We ran DFT (r2SCAN) on TiAlRu in Pmmm (1 + 1 superlattice) and found that its average DOS within approximately ±0.4 eV of the Fermi level is 0.671 states/eV per atom.
When Au2 Ni1 O4 Rh1 in R-3m (m/n superlattice, m = 2, n = 2) is calculated with DFT (PBEsol), the magnetization M is 0.11 μB per atom.
We ran DFT (r2SCAN) on Ru2Pt3 in R-3m and found that its density is 17.86 g/cm³, its mean nearest-neighbor separation is 2.671 Å, its lattice parameter a is 2.728 Å, its c-axis length is 34.09 Å and its mean separation ⟨d⟩ between ruthenium and its 12 closest neighbors is 2.702 Å.
When K2 Na2 Po1 Te1 in P4mm (m/n superlattice, m = 1, n = 1) is calculated with hybrid DFT (HSE06), the optical absorption threshold at 10 per micron is 3.451 eV, the power reflection coefficient at 589 nm is 15.19 %, the index of refraction n for 589 nm light is 2.277, the extinction coefficient at 589 nm is 0.001, the index of refraction n for 193 nm light is 1.468 and the extinction coefficient at 193 nm is 1.656.
We ran OFR2 on ordered Mo$_{0.5}$W$_{0.5}$Pt$_2$ in Pmmm (m/n superlattice, m = 1, n = 1) (remark: doubtful: it includes the strain energy of another functional's geometry) and found that its ΔE$_f$ is -0.37 eV per atom.
When Fe6Sc2N in P4/mmm is calculated with DFT (PBEsol), the lattice parameter a is 3.945 Å, the c-axis length is 6.736 Å, the density is 6.953 g/cm³, the mean nearest-neighbor separation is 2.190 Å and the mean separation ⟨d⟩ between scandium and its 12 closest neighbors is 2.661 Å.
When CsKCeI5Br in Cm (1 + 1 superlattice) is calculated with DFT (r2SCAN) (remark: doubtful), the hole effective mass (harmonic mean over directions) is 1.396 m_0.
When BaPtGaSnGe in Amm2 (2 + 2 superlattice) is calculated with DFT (r2SCAN), the cell volume per atom is 23.5 Å³ per atom.
When Ge1 Ni2 Sr1 in R-3m is calculated with hybrid DFT (HSE06), the average DOS within approximately ±0.4 eV of the Fermi level is 0.440 states/eV per atom.
When L10 NiFe is calculated with PET-OMat-S (machine-learned potential), the cell volume per atom is 11.2 Å³ per atom. As measured, it has a volume of 11.49 Å³/atom (diffraction).
We ran DFT (LDA) on Ag2 Al1 Fe1 S4 in I-4 (remark: doubtful: it includes the strain energy of another functional's geometry) and found that its ΔE$_f$ is -0.50 eV per atom.
When Co4 Lu1 V1 in F-43m is calculated with DFT (r2SCAN), the average DOS within approximately ±0.4 eV of the Fermi level is 1.031 states/eV per atom, the spin polarization near the Fermi level is -31.45 % and the maximum local spin moment is 1.741 Bohr magnetons.
When CrMnO4 in Cmcm is calculated with hybrid DFT (HSE06) (remark: not the ground state), the magnetization M is 0.83 μB per atom. Experimentally, Mn0.5Cr0.5O2 (alloy, orthorhombically distorted rutile, CaCl2 type, Pnnm) has a saturation moment per atom of 0.107 μB.
We ran hybrid DFT (HSE06) on Ag1 In4 Li1 Sn2 Sr2 in Aem2 (m/n superlattice, m = 2, n = 2) and found that its average DOS within approximately ±0.4 eV of the Fermi level is 0.192 states/eV per atom.
We ran HSE06+BSE on ordered YTa$_{0.5}$Nb$_{0.5}$O$_4$ in I-4 (m/n superlattice, m = 1, n = 1) (remark: doubtful: the result may have an error that comes from the set-up or the analysis) and found that its spectral position of the lowest-energy bright exciton is 5.203 eV.
We ran PET-OMAD-S (machine-learned potential) on Ba2 Ca1 Mg1 Pb2 in P2$_1$/c (m/n superlattice, m = 2, n = 2) and found that its bulk modulus K is 25 GPa.
We ran DFT (r2SCAN) on Cd5Y in Cmmm and found that its ΔE$_f$ is -0.21 eV per atom.
We ran MS-PBEl on Co1 Ga1 Mn2 in F-43m (remark: doubtful: the run may have ended in a false, metastable or unconverged electronic or spin state) and found that its cell volume per atom is 12.8 Å³ per atom.
When Al1 Co2 Ga1 Sc1 in Cmmm (m/n superlattice, m = 1, n = 1) is calculated with DFT (PBEsol), the ΔE$_f$ is -0.32 eV per atom.
We ran MACE-MPA-0 (machine-learned potential) on La1 Lu1 O3 in P2/m (m/n superlattice, m = 1, n = 1) and found that its ΔE$_f$ is -3.63 eV per atom.
When Cs1 Gd1 S1 Se1 in P2/m (m/n superlattice, m = 1, n = 1) is calculated with DFT (PBEsol), the calculated electronic band gap is 1.52 eV.
We ran MACE-MPA-0 (machine-learned potential) on ordered KZr$_{0.5}$Ti$_{0.5}$O$_3$ in Cm (m/n superlattice, m = 1, n = 1) and found that its frequency of the highest optical mode at Γ in the computed cell is 929.2 cm⁻¹.
When Au1 Pd1 Ti1 in Cmmm (m/n superlattice, m = 1, n = 1) is calculated with DFT (PBEsol), the cell volume per atom is 15.7 Å³ per atom.
When ordered RbSr$_{0.5}$Ca$_{0.5}$As$_{0.5}$P$_{0.5}$ in Pm (m/n superlattice, m = 2, n = 2) is calculated with DFT (PBEsol), the ΔE$_f$ is -0.77 eV per atom.